Computed values

formula & symmetry & case & functional & result & expt. \\
\hline
rhombohedral perovskite potassium metaniobate & - & (11$\bar{2}$0) plane strained biaxially by -4.5%, remaining dimensions unchanged & DFT-HSE06 & computed smallest valence-to-conduction band gap at the same k-point 4.243 eV; harmonic mean of the directional hole effective masses 1.355 mₑ; E(ε) − E(0) 59.38 meV/atom; mean in-plane normal stress in the tension-positive convention -19.75 GPa & - \\
LiAgAl$_2$Sn$_2$Se$_8$ & Imm2 & +1.5% [001] uniaxial strain & evGW0@PBEsol & computed smallest valence-to-conduction band gap at the same k-point 0.699 eV; median optical transition energy 5.071 eV & - \\
Si$_3$Ge$_5$O$_{16}$ & P1 & under an applied pressure of 6 GPa & PBEsol+D3 & computed smallest valence-to-conduction band gap at the same k-point 4.145 eV & - \\
Sn$_3$Pb$_3$STe$_5$ & Cm & - & vdW-DF & computed smallest valence-to-conduction band gap at the same k-point 0.450 eV & - \\
C$_6$H$_{16}$Al$_2$Cl$_4$N$_2$ & P$\bar{1}$ & -1% [010] uniaxial strain & r2SCAN+D3(BJ) & computed smallest valence-to-conduction band gap at the same k-point 6.326 eV & - \\
Rn & P63/mmc & - & RS-DDH & computed smallest valence-to-conduction band gap at the same k-point 8.065 eV & - \\
chalcopyrite cadmium tin diphosphide & I$\bar{4}$2d & +2% (100) biaxial strain & DFT-r2SCAN & computed smallest valence-to-conduction band gap at the same k-point 0.657 eV & unstrained CdSnP2 (chalcopyrite, I-42d): band gap 1.17 eV \\
ilmenite-type lithium metaniobate & - & - & RS-DDH & computed smallest valence-to-conduction band gap at the same k-point 6.190 eV & LiNbO3 (R3c): smallest direct gap 4.12 eV (optical absorption) \\
zinc aluminate spinel & Fd$\bar{3}$m & +1% strain along the [110] axis, no transverse cell relaxation & DD-r2SCANH & computed smallest valence-to-conduction band gap at the same k-point 7.373 eV & - \\
SrYAgSe$_3$ & Cmcm & +0.5% (100) biaxial strain & DFT-HSE06 & computed smallest valence-to-conduction band gap at the same k-point 2.443 eV & - \\
mercury dibromide & Cmc2$_1$ & under an applied pressure of 3 GPa & GW (G0W0 from PBE) & computed smallest valence-to-conduction band gap at the same k-point 2.425 eV & HgBr2 (Cmc21) at ambient pressure: band gap 3.3 eV \\
Rb4Te3Se & Pm & +3% biaxial strain in the (001) plane, other dimensions held & DFT-HSE06 & computed smallest valence-to-conduction band gap at the same k-point 1.851 eV; harmonic mean of the directional hole effective masses 0.761 mₑ; E(ε) − E(0) 4.657 meV/atom; mean in-plane normal stress in the tension-positive convention 0.592 GPa & - \\